First-principles data

europium(II) chloride (EuCl2) in Pnma; r²SCAN+rVV10 and HSE06; ε_s: 10
barium zinc fluoride (BaZnF4) in Cmc2_1; r²SCAN; ε_s: 12
YScWO6 in P-31c; r²SCAN; ε_s: 28
MgAs2 in I4_122; r²SCAN; ε_s: 13
magnesium hafnate (MgHfO3) in R3c; r²SCAN; ε_s: 16
Zn4TeSe2S in I-42m; r²SCAN; ε_s: 10
AgGa2AsSe2 in I-4m2; r²SCAN and r²SCAN+rVV10; ε_s: 12
melilite-type Ca2ZnSi2O7; r²SCAN; ε_s: 11 [experimental value: static permittivity 11 (polycrystal, microwave measurement)]